DFT results

Compound; Symmetry; Case; Functional; Result; experiment
NbVP₂(010) slab; Imm2; 8.2 Å thin film; DFT-PBE; "nearest-neighbor distance averaged over all atoms 2.412 Å; separation of the film's two opposite outermost atomic planes 6.602 Å; shortest interatomic contact 2.351 Å"; -
TiNiGe₂(010) slab; Pmn2₁; 11.5 Å thin film; DFT-PBEsol; D(E) averaged from about 0.2 eV below to about 0.2 eV above EF 0.542 states/eV per atom; -
rutile SnO₂(100) slab; -; 12.1 Å thin film; MACE-MPA-0 (machine-learned potential); specific surface energy 1.1 J m-2; -
Pd₂Ga; Pnma; -; PET-OMAD-S (machine-learned potential); E_form -0.7 eV per atom; formation enthalpy -193 kJ/mol (give or take 0.021, by high-temperature direct synthesis calorimetry)